Simulation summary

- HfTe2 in #164: DFT (LDA) volume 27.6 Å³ per atom
- ordered Hf0.25Zr0.75S2 in #166: DFT-r2SCAN volume 19.5 Å³ per atom
- CoPd6Si in P4/mmm: DFT-PBEsol density of states within about 0.4 eV of the Fermi level 1.035 states/eV per atom, largest spin moment on one atom 2.100 μB
- zinc-blende GaN in F-43m: optB88-vdW Poisson's ratio (Hill average) 0.253, Vickers hardness (empirical estimate) 15.16 GPa, longitudinal speed of sound in a polycrystal 7.209 km/s, transverse speed of sound in a polycrystal 4.146 km/s, elastic Debye temperature 600.4 K; vs experiment: Knoop hardness 1830 kgf/mm² (zincblende); GaN (P63mc): Poisson's ratio 0.183 (298 K), longitudinal speed of sound 7.799 km/s (single crystal, average of measured single-crystal elastic constants), transverse speed of sound 4.44 km/s (from the single-crystal elastic constants), Debye temperature 608 K
- β-quartz SiO2: PBE0@PBE calculated band gap 8.14 eV; vs experiment: SiO2 (amorphous, fused silica): band gap 9.0 eV (298 K)
- NbInPb2O6 in #38: DFT-PBEsol lattice constant a 8.085 Å, lattice constant b 5.905 Å, lattice constant c 6.010 Å, density 8.312 g/cm³, mean distance to the nearest neighbour 2.032 Å
- AlGa2P3 in #8: PET-OMat-S (machine-learned potential) formation energy -0.49 eV per atom
- GaIn2PAs2 in #8: MACE-MPA-0 (machine-learned potential) shear modulus (Hill average) 26.01 GPa, Young's modulus (Hill average) 68.23 GPa, Poisson's ratio (Hill average) 0.311, Vickers hardness (empirical estimate) 3.928 GPa, longitudinal speed of sound in a polycrystal 4.363 km/s, transverse speed of sound in a polycrystal 2.283 km/s
- NbZrHf2Si4 in #25: PET-OMat-S (machine-learned potential) lowest optical phonon at the zone centre (negative if imaginary) -51.44 cm⁻¹
- K2GeF6 in P-3m1, +1% uniaxial strain along [0001]: DFT-PBEsol mean transverse strain -0.159 %
- ordered W0.25Mo0.75 in #51, +3.6% axial strain in the [001] direction: EAM (force field) energy relative to the unstrained cell 20.74 meV/atom, uniaxial stress, positive in tension 11.79 GPa
- Pb2SSe in R-3m: DFT-r2SCAN calculated band gap 0.68 eV; vs experiment: PbS0.5Se0.5 (alloy, Fm-3m): band gap 0.33 eV (300 K)